Simulation summary

DFT-PBEsol run on K3SeO4F (space group I4/mcm), chlorine dopant on a fluorine site (Cl_F), 1 out of 4 (remark: doubtful: this method may have relaxed the cell to another structure than the given one) finished: computed maximum bandgap in the neighbourhood of the Fermi energy = 4.099 eV, computed occupied-unoccupied gap = 4.099 eV
hybrid DFT (HSE06) run on In4Al3As4Sb3 (space group Imm2), neutral As vacancy (site 4 of 4), 28-atom cell finished: computed maximum bandgap in the neighbourhood of the Fermi energy = 0.214 eV, computed occupied-unoccupied gap = 0.000 eV
hybrid DFT (HSE06) run on tritin tetraoxide (Sn3O4) (space group P21/c), iridium dopant on a tin site (Ir_Sn) (6-fold site), 1 out of 12 (remark: doubtful) finished: computed maximum bandgap in the neighbourhood of the Fermi energy = 1.459 eV; vs lab value: Sn3O4 (P21/c): band gap 2.46 eV (powder, nanostructure, UV-vis diffuse reflectance)
r²SCAN+SOC run on α-plumbic oxide (space group Pbcn), niobium dopant on a lead site (Nb_Pb), dopant: Nb, 25% finished: computed maximum bandgap in the neighbourhood of the Fermi energy = 0.611 eV, computed occupied-unoccupied gap = 0.000 eV; vs lab value: undoped PbO2 (β, P42/mnm): optical gap 1.7 eV
HISS run on Cd5HgSeTe5 (space group P3m1), neutral Cd vacancy (site 5 of 5), 36-atom cell (remark: doubtful) finished: computed maximum bandgap in the neighbourhood of the Fermi energy = 0.949 eV, total spin moment per cell = 0.500 Bohr magnetons, maximum site-projected spin moment = 0.070 Bohr magnetons
hybrid DFT (HSE06) run on AlCu2BS4 (space group I-4), tin dopant on an aluminum site (Sn_Al), 1 out of 4 (remark: doubtful) finished: computed maximum bandgap in the neighbourhood of the Fermi energy = 1.302 eV
hybrid DFT (HSE06) run on 4H-carborundum (space group P63mc), titanium dopant on a silicon site (Ti_Si) (site 1 of 2), dopant: Ti, 6.25% finished: computed maximum bandgap in the neighbourhood of the Fermi energy = 3.192 eV, computed occupied-unoccupied gap = 3.192 eV; vs lab value: undoped SiC (4H, P63mc): band gap 3.1 eV (298 K)
r²SCAN+D3(BJ) run on CdCa2I6 (space group P-31m), neutral iodine-site vacancy (V_I), 27 atoms/cell finished: computed maximum bandgap in the neighbourhood of the Fermi energy = 1.969 eV, computed occupied-unoccupied gap = 0.000 eV
hybrid DFT (HSE06) run on ordered In0.125Ga0.875P (space group R3m) finished: computed maximum bandgap in the neighbourhood of the Fermi energy = 2.007 eV, computed occupied-unoccupied gap = 2.007 eV
TASK run on ordered Mg0.5Zn0.5S (space group Pna21) finished: computed maximum bandgap in the neighbourhood of the Fermi energy = 4.872 eV, computed occupied-unoccupied gap = 4.872 eV
DD-r²SCANH run on beta-lithium orthophosphate, nitrogen dopant on an oxygen site (N_O) (site 3 of 3), 1 out of 16 (remark: doubtful) finished: computed maximum bandgap in the neighbourhood of the Fermi energy = 5.608 eV; vs lab value: undoped Li3PO4 (γ, Pnma): band gap 8.0 eV (single crystal)
hybrid DFT (HSE06) run on lanarkite-type lead oxymolybdate finished: computed maximum bandgap in the neighbourhood of the Fermi energy = 4.071 eV, computed occupied-unoccupied gap = 4.071 eV; vs lab value: band gap 4.25 eV (single crystal, optical absorption edge)
DD-r²SCANH run on indium orthophosphate (InPO4) (space group I41/amd), neutral phosphorus-site vacancy (V_P), 36 atoms/cell (remark: doubtful) finished: computed maximum bandgap in the neighbourhood of the Fermi energy = 4.248 eV; vs lab value: undoped InPO4 (orthorhombic, Cmcm): band gap 4.5 eV
hybrid DFT (HSE06) run on ordered GaP0.5As0.5 (space group Pmc21), neutral arsenic-site vacancy (V_As) (site 1 of 2), 32 atoms/cell finished: computed maximum bandgap in the neighbourhood of the Fermi energy = 0.496 eV; vs lab value: undoped GaP0.5As0.5 (alloy, F-43m): band gap 2.05 eV
hybrid DFT (HSE06) run on La2PtN2 (space group I4/mmm) finished: computed maximum bandgap in the neighbourhood of the Fermi energy = 0.248 eV, computed occupied-unoccupied gap = 0.248 eV
PBE0 run on Hg3Cd4Se3Te4 (space group Cm) finished: computed maximum bandgap in the neighbourhood of the Fermi energy = 1.005 eV, computed occupied-unoccupied gap = 1.005 eV